Formula, Space group, Case, Theory, Remark, Result, experiment
K2TaF4Cl2, P4/mmm, -, LDA, doubtful, electronic density of states near the Fermi level (within about 0.2 eV) 0.765 states/eV per atom, -
beta-germanium nitride, P6_3/m, uniaxial strain ε = +1.5% along [1-100], HSE06@PBE, -, computed minimum direct band gap 3.538 eV, -
CdInAlO4, Imma, -, GGA-PBE, doubtful, harmonic mean of the directional hole effective masses 1.442 m_e, -
LaCuGa3, I-4m2, -, PBE+D3, -, computed band-gap energy 0.00 eV, "LaCuGa3 (I4mm): band gap 0 eV (a metal, no gap)"